Simulation summary

We ran PBEsol on KScHf2O6 [Amm2] and found that its reciprocal of the direction-averaged inverse hole effective mass is 1.775 m_e. We ran r2SCAN on ordered CuI$_{0.25}$Cl$_{0.75}$ [P$\bar{4}$3m] (-2% (111) biaxial strain) and found that its electron band mass is 0.26 m_e. When Cs2CdS2O6 [R-3m] is calculated with BLYP, the ΔE$_{f}$ is -1.57 eV atom⁻¹. We ran PBE+D3 on AuI [P4$_{2}$/ncm] and found that its reciprocal of the direction-averaged inverse hole effective mass is 0.530 m_e. We ran r2SCAN on RbYOS [Pmm2] and found that its theoretical electronic band gap is 1.81 eV. We ran PBE+D3(BJ) on Bi$_{2}$O$_{2}$S [I4/mmm] and found that its atomic volume is 17.9 Å³/atom. We ran SevenNet-0 (machine-learned potential) on SrTiO3 [P63/mmc] and found that its ΔE$_{f}$ is -3.15 eV atom⁻¹. When SrTiO3 (Pm-3m) is measured, the formation enthalpy is -1671 kJ/mol (298 K, Kubaschewski's thermochemical tables). We ran HSE06 on CaGaSiH [P3m1] (at the lattice parameters of CaGaGeH) and found that its theoretical electronic band gap is 0.78 eV.